Calculated properties

At the WC level, Bi2RuFeO6 (R3, #146) shows a net magnetization of 0.4 μB/atom.
At the GGA-PBE level, CdMg4S4Te (R3m, #160) (-2% isotropic strain within the (0001) plane) shows an a of 4.074 Å, a c of 51.85 Å, a mass density of 3.111 g/cc, a mean NN distance of 2.505 Å, a shortest Te–neighbor distance in the first coordination shell of 2.754 Å and a first-shell Te bond distance (max.) of 2.806 Å.
At the GGA-PBE level, TiNbO4 (P-4m2, #115) (under an applied pressure of 2.5 GPa) shows an a of 3.470 Å, a c of 5.168 Å, a mass density of 5.463 g/cc, a mean NN distance of 1.964 Å, a shortest O–neighbor distance in the first coordination shell of 1.961 Å and a first-shell O bond distance (max.) of 1.967 Å.
At the GGA-PBEsol level, Si3Ge5 (Pmm2) (remark: without LO-TO splitting) shows a highest optical phonon frequency at Γ of 461 1/cm.
According to PBE+U, RbKCo2F8 (Pmmn, #59) has a largest local spin magnetic moment μ_spin of 3.230 μB.
At the GGA-PBE level, Al6PAs5 (Pm, #6) (-4.5% biaxial strain parallel to (001), zero out-of-plane strain) shows an electron band mass of 0.29 m_e.
At the DFT-LDA level, LiPbH3 (Pm-3m, #221) (at the lattice parameters of LiBaH3) shows a vL (polycrystal) of 3.169 km/s, a polycrystalline shear wave velocity of 2.004 km/s and a θD^el of 287.8 K.
According to GGA-PBE, a sheet of WMoTe4 (+1.5% uniaxial strain in its plane, at right angles to a shortest lattice vector) has an ionisation energy of 4.8 eV.
At the PBEsol+D3(BJ) level, 6H-silicon carbide (P63mc symmetry prior to optimization) shows a V/N of 10 Å^3/atom. Experimentally, SiC (P63mc) has a volume of 10.36 Å³/atom (6-layer polytype, diffraction).
According to RPBE+D4, 2H-aluminum nitride ([0001]–[1-100] shear strain: +2.4%) has a static dielectric constant of 8. Measurements on unstrained AlN (wurtzite, P63mc) find a static permittivity of 8.5 (approximate).
At the HSE06@PBE level, Sn3Si2GeSe12 (P2, #3) (under an applied pressure of 2.5 GPa) shows a theoretical Eg (direct) of 1.549 eV.
According to GGA-PBEsol, WMoO6 (P4/nmm) (+3% biaxial strain in the (001) plane, other dimensions held) has a mean NN distance of 1.844 Å, a shortest O–neighbor distance in the first coordination shell of 1.738 Å and a first-shell O bond distance (max.) of 1.947 Å.